First-principles data

ordered Ta0.25Nb0.75Co2 (space group R3m), -1% biaxial strain in the (0001) plane; PBE; density of states within about 0.4 eV of the Fermi level: 1.529 states/eV per atom; spin polarisation near the Fermi level: -3.58 %; largest spin moment on one atom: 0.180 μB; energy relative to the unstrained cell: 3.991 meV/atom; mean in-plane stress, positive in tension: -4.783 GPa
Zr5Bi3Sb (space group P63/mcm); PBE; density of states within about 0.4 eV of the Fermi level: 0.652 states/eV per atom
WTi2SnS8 (space group C2/m), +2% uniaxial strain along [001]; MS2; density of states within about 0.4 eV of the Fermi level: 0.368 states/eV per atom
YBCO (YBa2Cu3O7); optB88-vdW (remark: doubtful); density of states within about 0.4 eV of the Fermi level: 0.297 states/eV per atom
ordered VS1.5Se0.5 (space group P-6m2), +3% biaxial strain in the (0001) plane, other dimensions held; LDA; density of states within about 0.4 eV of the Fermi level: 0.666 states/eV per atom; spin polarisation near the Fermi level: -11.69 %; largest spin moment on one atom: 0.633 μB
LiCo6P4 (space group P-6m2), -3% biaxial strain in the (11-20) plane; r2SCAN; density of states within about 0.4 eV of the Fermi level: 0.533 states/eV per atom
tetragonal pentatantalum trisilicide, +0.5% biaxial strain in the (110) plane; PBEsol; density of states within about 0.4 eV of the Fermi level: 0.368 states/eV per atom; energy relative to the unstrained cell: 0.971 meV/atom; mean in-plane stress, positive in tension: 2.138 GPa
ordered PdTe0.5Se1.5 (space group P21), -2.25% biaxial strain in the (010) plane, other dimensions held; MS2; density of states within about 0.4 eV of the Fermi level: 0.537 states/eV per atom
W2MoN3 (space group R32), R32 order with 67% unlike pairs; PBE; density of states within about 0.4 eV of the Fermi level: 0.528 states/eV per atom
IrNi3Si8 (space group P4/mmm); PBE; density of states within about 0.4 eV of the Fermi level: 0.219 states/eV per atom
dicalcium ruthenate (space group Cmce); LDA; density of states within about 0.4 eV of the Fermi level: 0.475 states/eV per atom; spin polarisation near the Fermi level: -13.32 %; largest spin moment on one atom: 0.723 μB; vs experimental value: Ca2RuO4 (Pbca): ordered moment 1.3 μB (for Ru, by neutron diffraction, on a powder)
Sn3Si3C4Ge2 (space group P3m1); rev-vdW-DF2; density of states within about 0.4 eV of the Fermi level: 0.138 states/eV per atom